Simulation summary

* Sc2Hf3N4 in P-3m1: r²SCAN+rVV10 formation energy -1.97 eV/atom
* MnCo2In in #225: PET-OMat-S (machine-learned potential) formation energy 0.04 eV/atom
* SrPdSb in #187: DFT-LDA formation energy -0.93 eV/atom
* CaCrOSe in #31: GGA-PBEsol formation energy -1.55 eV/atom
* InGa3BSb5 in R3m: optPBE-vdW (remark: doubtful: it includes the strain energy of another functional's geometry) formation energy 0.10 eV/atom
* LuSeF in #129: GGA-PBEsol formation energy -2.77 eV/atom
* Sc2AuCuGe2 in #156: AM05 formation energy -0.73 eV/atom
* Al4Sn in #87: MACE-MPA-0 (machine-learned potential) formation energy 0.11 eV/atom
* MgZnGa in #216: r²SCAN formation energy -0.08 eV/atom
* MgMoO4 in #63: MS1 (remark: doubtful: it includes the strain energy of another functional's geometry) formation energy -2.38 eV/atom [experiment: MgMoO4 (C2/m): formation enthalpy -1400 kJ/mol (298 K, Kubaschewski's thermochemical tables)]
* Ta3WSi2 in #42: r²SCAN+SOC formation energy -0.49 eV/atom
* Mg2LiGaS4 in #121: r²SCAN formation energy -1.43 eV/atom